Within PBE, Ta4Nb4As3P5 in Pm is found to have an a-axis lattice constant of 6.787 Å, a cell length b of 3.387 Å, a c lattice constant of 11.54 Å, a density of 9.235 g cm⁻³, an average distance from each atom to its closest neighbor of 2.550 Å and an angle β between the conventional lattice vectors a and c of 90.04 deg.
Within PBEsol, CdTiPAs in R3m (-1% (0001) biaxial strain) is found to have an a-axis lattice constant of 4.155 Å, a c lattice constant of 19.23 Å, a density of 4.613 g cm⁻³, an average distance from each atom to its closest neighbor of 2.385 Å, a shortest As nearest-neighbour distance of 2.504 Å and a longest As–X distance (X = first-shell neighbor) of 2.702 Å.
trigonal GST (+2% axial strain in the [11-20] direction) was studied in rev-vdW-DF2, where its a-axis lattice constant equals 4.285 Å, its c lattice constant equals 17.00 Å, its density equals 6.234 g cm⁻³, its average distance from each atom to its closest neighbor equals 3.000 Å, its shortest Te nearest-neighbour distance equals 2.986 Å and its longest Te–X distance (X = first-shell neighbor) equals 3.201 Å. As measured, unstrained Ge2Sb2Te5 (hexagonal, P-3m1) has a = 4.216, c = 17.174 Å. As measured, unstrained Ge2Sb2Te5 (trigonal, P-3m1) has a density of 6.35 g/cm³ (single crystal, X-ray density).
Within PBE, Al7InN4P4 in Cm is found to have an a-axis lattice constant of 11.57 Å, a cell length b of 7.025 Å, a c lattice constant of 8.363 Å, a density of 3.213 g cm⁻³, an average distance from each atom to its closest neighbor of 2.054 Å and an angle β between the conventional lattice vectors a and c of 132.7 deg.
Within PBE, NiPtCuAl in F-43m is found to have an a-axis lattice constant of 5.946 Å, a density of 10.88 g cm⁻³ and an average distance from each atom to its closest neighbor of 2.575 Å.
Within PBEsol, Na3AgO in Pm-3m is found to have an a-axis lattice constant of 4.603 Å, a density of 3.283 g cm⁻³, an average distance from each atom to its closest neighbor of 2.492 Å, a shortest O nearest-neighbour distance of 2.301 Å and a longest O–X distance (X = first-shell neighbor) of 2.301 Å.
Within PBEsol, MgZrH6 in R-3m is found to have an a-axis lattice constant of 3.324 Å, a c lattice constant of 16.86 Å, a density of 3.756 g cm⁻³ and an average distance from each atom to its closest neighbor of 1.947 Å.
Within PBE+D3(BJ), WSSe in P-6m2 (under an applied pressure of 4.5 GPa) is found to have an a-axis lattice constant of 3.175 Å, a c lattice constant of 23.98 Å, a density of 9.359 g cm⁻³, an average distance from each atom to its closest neighbor of 2.447 Å, a shortest Se nearest-neighbour distance of 2.509 Å and a longest Se–X distance (X = first-shell neighbor) of 2.515 Å.
Within PBE+D3(BJ), MoSeTe in P-6m2 (-2.25% (0001) biaxial strain) is found to have an a-axis lattice constant of 3.307 Å, a c lattice constant of 13.34 Å, a density of 7.950 g cm⁻³, an average distance from each atom to its closest neighbor of 2.612 Å, a shortest Se nearest-neighbour distance of 2.534 Å and a longest Se–X distance (X = first-shell neighbor) of 2.534 Å.
Cd2HgTe3 in I-4m2 (-1.6% biaxial strain in the (001) plane) was studied in PBEsol, where its a-axis lattice constant equals 4.537 Å, its c lattice constant equals 19.82 Å, its density equals 6.579 g cm⁻³, its average distance from each atom to its closest neighbor equals 2.804 Å, its shortest Hg nearest-neighbour distance equals 2.811 Å and its longest Hg–X distance (X = first-shell neighbor) equals 2.811 Å.
molybdenum sesquisulfide (Mo2S3) in P21/m (-2.4% (100) biaxial strain) was studied in PBE, where its a-axis lattice constant equals 6.243 Å, its cell length b equals 3.129 Å, its c lattice constant equals 8.461 Å, its density equals 5.922 g cm⁻³, its average distance from each atom to its closest neighbor equals 2.385 Å and its shortest Mo nearest-neighbour distance equals 2.336 Å. In experiments on unstrained Mo2S3 (P21/m), the density is 5.91 g/cm³ (288 K).
Cd4SSeTe2 in Pm (+1.5% (001) biaxial strain) was studied in PBEsol, where its a-axis lattice constant equals 7.308 Å, its cell length b equals 4.466 Å, its c lattice constant equals 7.480 Å, its density equals 5.550 g cm⁻³, its average distance from each atom to its closest neighbor equals 2.635 Å and its shortest Te nearest-neighbour distance equals 2.769 Å.
Within PBEsol, L12 CuNi3 (under an applied pressure of 8 GPa) is found to have an a-axis lattice constant of 3.446 Å, a density of 9.727 g cm⁻³, an average distance from each atom to its closest neighbor of 2.436 Å, a shortest Ni nearest-neighbour distance of 2.436 Å, a longest Ni–X distance (X = first-shell neighbor) of 2.436 Å and a volumetric strain of -3.423 %.
Within PBEsol, InGaAlP3 in P3m1 is found to have an a-axis lattice constant of 3.952 Å, a c lattice constant of 9.725 Å, a density of 3.843 g cm⁻³ and an average distance from each atom to its closest neighbor of 2.387 Å.
Ge4SSe3 in Pm was studied in rev-vdW-DF2, where its a-axis lattice constant equals 4.371 Å, its cell length b equals 3.840 Å, its c lattice constant equals 10.88 Å, its density equals 5.088 g cm⁻³, its average distance from each atom to its closest neighbor equals 2.543 Å and its angle β between the conventional lattice vectors a and c equals 90.36 deg.
CrMn2GaN in Pmm2 was studied in LDA, where its a-axis lattice constant equals 3.696 Å, its cell length b equals 3.715 Å, its c lattice constant equals 7.435 Å, its density equals 7.990 g cm⁻³ and its average distance from each atom to its closest neighbor equals 2.003 Å.
Within PBE, In4Ga4Se6TeS in Amm2 (+2% axial strain in the [010] direction) is found to have an a-axis lattice constant of 6.416 Å, a cell length b of 11.84 Å, a c lattice constant of 11.54 Å, a density of 5.197 g cm⁻³, an average distance from each atom to its closest neighbor of 2.630 Å and a shortest S nearest-neighbour distance of 2.330 Å.
Within PBEsol, WSiC2 in P3m1 (+0.75% biaxial strain in the (0001) plane) is found to have an a-axis lattice constant of 3.113 Å, a c lattice constant of 5.567 Å, a density of 8.387 g cm⁻³, an average distance from each atom to its closest neighbor of 1.937 Å, a shortest C nearest-neighbour distance of 1.888 Å and a longest C–X distance (X = first-shell neighbor) of 2.097 Å.
Ge3Si3N8 in R3 (+0.75% axial strain in the [0001] direction) was studied in PBEsol, where its a-axis lattice constant equals 9.359 Å, its c lattice constant equals 5.798 Å, its density equals 4.691 g cm⁻³, its average distance from each atom to its closest neighbor equals 1.767 Å, its shortest Si nearest-neighbour distance equals 1.737 Å and its longest Si–X distance (X = first-shell neighbor) equals 1.786 Å.
Within PBEsol, Si7C4Ge3 in Imm2 is found to have an a-axis lattice constant of 3.187 Å, a cell length b of 25.10 Å, a c lattice constant of 4.825 Å, a density of 3.981 g cm⁻³, an average distance from each atom to its closest neighbor of 2.009 Å and a shortest C nearest-neighbour distance of 1.901 Å.
AgCuIn2 in Pmm2 was studied in r2SCAN, where its a-axis lattice constant equals 3.163 Å, its cell length b equals 4.309 Å, its c lattice constant equals 5.671 Å, its density equals 8.617 g cm⁻³, its average distance from each atom to its closest neighbor equals 2.823 Å and its shortest In nearest-neighbour distance equals 2.765 Å.
Within PBE, Si5C4Ge in I-4 (-0.5% (001) biaxial strain) is found to have an a-axis lattice constant of 7.236 Å, a c lattice constant of 4.640 Å, a density of 3.570 g cm⁻³, an average distance from each atom to its closest neighbor of 1.955 Å, a shortest Ge nearest-neighbour distance of 2.266 Å and a longest Ge–X distance (X = first-shell neighbor) of 2.266 Å.
Pb5C3Ge2 in I-4m2 (at 3 GPa) was studied in PBE, where its a-axis lattice constant equals 3.623 Å, its c lattice constant equals 35.14 Å, its density equals 8.765 g cm⁻³, its average distance from each atom to its closest neighbor equals 2.467 Å and its d_avg (Pb site to first-shell neighbours) equals 2.468 Å.
ZrWB4 in P-6m2 was studied in PBE, where its a-axis lattice constant equals 3.067 Å, its c lattice constant equals 14.92 Å, its density equals 8.697 g cm⁻³ and its average distance from each atom to its closest neighbor equals 1.980 Å.
Li4AgInSn2 in R-3m was studied in PBE, where its a-axis lattice constant equals 4.723 Å, its c lattice constant equals 23.17 Å, its density equals 5.431 g cm⁻³ and its average distance from each atom to its closest neighbor equals 2.833 Å.
Within r2SCAN, Mg3Zn3Al4N8 in C2 (-1.5% axial strain in the [010] direction) is found to have an a-axis lattice constant of 10.82 Å, a cell length b of 6.679 Å, a c lattice constant of 5.547 Å, a density of 4.054 g cm⁻³, an average distance from each atom to its closest neighbor of 1.932 Å and a shortest Mg nearest-neighbour distance of 2.043 Å.
Within PBE, Pb2GeSn in P3m1 (remark: doubtful) is found to have an a-axis lattice constant of 4.219 Å, a c lattice constant of 9.184 Å and a ⟨dNN⟩ (Pb site, 4-fold coordination) of 3.212 Å.
orthorhombic barium orthosilicate in Pnma was studied in PBEsol, where its a-axis lattice constant equals 7.457 Å, its cell length b equals 5.754 Å, its c lattice constant equals 10.20 Å, its density equals 5.569 g cm⁻³, its average distance from each atom to its closest neighbor equals 1.926 Å and its longest Ba–X distance (X = first-shell neighbor) equals 2.839 Å. In experiments on it, a = 7.507, b = 5.811, c = 10.22 Å (powder XRD, on the paper's own axes) and the density is 5.4 g/cm³.
Mn2CoNiSb2 in R3m (under an applied pressure of 6 GPa) was studied in PBEsol, where its a-axis lattice constant equals 4.020 Å, its c lattice constant equals 19.75 Å, its density equals 8.488 g cm⁻³, its average distance from each atom to its closest neighbor equals 2.453 Å, its shortest Sb nearest-neighbour distance equals 2.449 Å and its longest Sb–X distance (X = first-shell neighbor) equals 2.484 Å.
W3MoS4Se4 in P3m1 (+2.4% uniaxial strain along [1-100]) was studied in PBE+D3(BJ), where its a-axis lattice constant equals 3.268 Å, its c lattice constant equals 24.83 Å, its density equals 8.006 g cm⁻³, its average distance from each atom to its closest neighbor equals 2.460 Å, its shortest W nearest-neighbour distance equals 2.413 Å and its longest W–X distance (X = first-shell neighbor) equals 2.549 Å.
MgZn3O4 in P3m1 (-2.4% (0001) biaxial strain) was studied in PBEsol, where its a-axis lattice constant equals 3.173 Å, its c lattice constant equals 21.23 Å, its density equals 5.103 g cm⁻³, its average distance from each atom to its closest neighbor equals 1.957 Å, its shortest O nearest-neighbour distance equals 1.941 Å and its longest O–X distance (X = first-shell neighbor) equals 1.970 Å.
Within PBE+U, K2Fe3SnF12 in C2/m is found to have an a-axis lattice constant of 12.83 Å, a cell length b of 7.435 Å, a c lattice constant of 7.846 Å and an angle β between the conventional lattice vectors a and c of 123.0 deg.